Computed values

We ran PBEsol on Pt₂Ir₂Sr₄C₃N in Fmmm (remark: without LO-TO splitting) and found that its ω_max(Γ) is 944 cm^-1.

When CrV₄ in R3̄m (under +2.25% shear between [112̄0] and [0001]) is calculated with r2SCAN, the lowest zone-centre optic mode frequency (negative when imaginary) is 212.9 cm^-1.

We ran PBEsol on FeMnNb in Imma and found that its volume per atom is 12.5 Å^3/atom.

When YZr3 in P4/mmm is calculated with PBEsol, the formation enthalpy is 0.09 eV atom⁻¹.

When GaPdFeMn in F4̄3m is calculated with MACE-MPA-0 (machine-learned potential), the lowest zone-centre optic mode frequency (negative when imaginary) is 151.3 cm^-1.

When ordered Ti₃In₀.₅Ga₀.₅ in P6̄m2 is calculated with LDA, the volume per atom is 16.1 Å^3/atom.

We ran r2SCAN on Rh₃CoAs₄ in Pm and found that its volume per atom is 15.0 Å^3/atom.

We ran WC on SnZn₂GeN₄ in Pc (remark: doubtful: it includes the strain energy of another functional's geometry) and found that its mixing energy relative to ZnGeN₂ and ZnSnN₂ in the Pna21 structure is 3.489 meV atom⁻¹.

We ran PBEsol on Hg₂Ag₄CaSr₅ in C2/m and found that its DOS within ~0.4 eV of E_F is 0.721 states/eV per atom, its modulus of rigidity (Hill average) is 15.61 GPa, its Young's modulus (Voigt–Reuss–Hill average) is 40.65 GPa, its Poisson's ratio (Hill) is 0.302, its longitudinal wave velocity of the polycrystalline aggregate is 2.923 km/s and its S-wave velocity of the polycrystalline material is 1.557 km/s.

When MgNaBN₂ in I4̄m2 is calculated with SevenNet-l3i5 (machine-learned potential), the formation enthalpy is -0.74 eV atom⁻¹.

We ran PBEsol on CoNiO₂ in R3̄m and found that its volume per atom is 9.3 Å^3/atom.

When VW₃C₂N₂ in R3̄m is calculated with PET-OMat-S (machine-learned potential), the lowest zone-centre optic mode frequency (negative when imaginary) is -134.3 cm^-1.

When Zr6N in P-31m is calculated with HSE06, the formation enthalpy is -0.58 eV atom⁻¹.

We ran HSE06+BSE on TaGaBa₂O₆ in Fm3̄m (in the Ba₂InTaO₆ lattice) and found that its index of refraction at 589 nm (excitons included) is 2.264.

We ran HISS+SOC on Sc₂CF₂ in P3̄m1 and found that its volume per atom is 13.1 Å^3/atom.

We ran rVV10 on CaAuLi in Imm2 (at 4.5 GPa) and found that its DOS within ~0.2 eV of E_F is 0.465 states/eV per atom.

We ran PBEsol on Au₂Cs₃I in P4/mmm and found that its lowest zone-centre optic mode frequency (negative when imaginary) is 28.30 cm^-1.

When Al₅Rh₃Pt₂ in P4/mmm is calculated with MACE-MPA-0 (machine-learned potential) (remark: doubtful: the cell is unstable against strain in DFT), the single-crystal elastic constant C44 is 88.69 GPa and the Poisson's ratio (Hill) is 0.394.

When GaIn₃AsPSb₂ in Cm (ε_biax = -1.5% in the (001) plane) is calculated with HISS, the calculated lowest direct bandgap is 0.514 eV, the strain energy E_s is 4.401 meV atom⁻¹ and the mean in-plane stress (negative in compression) is -1.679 GPa.

Experiment gives unstrained AlAs (zinc blende, F-43m) a highest zone-centre phonon of 363 cm⁻¹ (Raman). When AlAs (ε_biax = +1.5% in the (110) plane) is calculated with PBEsol (remark: without LO-TO splitting), the ω_max(Γ) is 348 cm^-1.

When NiTi₃Ta₂ in R3̄m is calculated with PBEsol, the single-crystal elastic constant C33 is 263.2 GPa, the single-crystal elastic constant C44 is 78.05 GPa, the directionally averaged bare plasma frequency is 3.079 eV, the basal-plane Drude plasma energy ħω_p is 2.816 eV, the free-carrier plasma energy in the c direction is 3.545 eV and the ⟨ρλ⟩ (orientational average) is 12.95 10⁻¹⁶ Ω m².

We ran r2SCAN0 on BSi2As in I-42d (at 4.5 GPa) and found that its calculated lowest direct bandgap is 1.333 eV.

We ran vdW-DF3-opt1 on RbBrF₂ in R3̄m and found that its single-crystal elastic constant C44 is -2.25 GPa.

When AlNiP in F4̄3m is calculated with SG4, the DOS within ~0.2 eV of E_F is 0.185 states/eV per atom, the mean Fermi speed is 4.805 10⁵ m/s, the modulus of rigidity (Hill average) is 49.94 GPa, the Young's modulus (Voigt–Reuss–Hill average) is 135.0 GPa, the single-crystal elastic constant C11 is 185.7 GPa and the single-crystal elastic constant C12 is 134.1 GPa.

When CSi3Ge4 in P3m1 is calculated with r2SCAN, the DOS within ~0.2 eV of E_F is 0.065 states/eV per atom.

When SnCd₃S₃Te in R3m (in the Cd₃ZnS₃Te lattice) is calculated with evGW0@r2SCAN, the calculated band gap is 1.60 eV.

We ran MS2 on Mo2RuAl in Immm and found that its DOS within ~0.2 eV of E_F is 0.456 states/eV per atom and its mean Fermi speed is 4.989 10⁵ m/s.

We ran MACE-MPA-0+D3(BJ) (machine-learned potential) on InHg₂AgSe₃S in Cm and found that its modulus of rigidity (Hill average) is 9.64 GPa, its Young's modulus (Voigt–Reuss–Hill average) is 26.58 GPa, its maximum zone-centre phonon frequency ω_max of the modelled cell is 277.8 cm^-1, its mixing energy relative to AgHg₂InS₄ and AgHg₂InSe₄ in the I4̄2m structure is 1.746 meV atom⁻¹, its Poisson's ratio (Hill) is 0.378 and its longitudinal wave velocity of the polycrystalline aggregate is 2.716 km/s.

When LiNbTeO6 in R3 is calculated with PBEsol, the conduction-band effective mass is 0.67 m_0.

When RbHS in Cmcm is calculated with PET-OMat-S (machine-learned potential), the volume per atom is 27.3 Å^3/atom.

We ran r2SCAN on A15 Mo₃Ge and found that its maximum zone-centre phonon frequency ω_max of the modelled cell is 262.0 cm^-1.

We ran LDA on CdHe₂TiF₆ in Fm3̄m and found that its formation enthalpy is -2.50 eV atom⁻¹.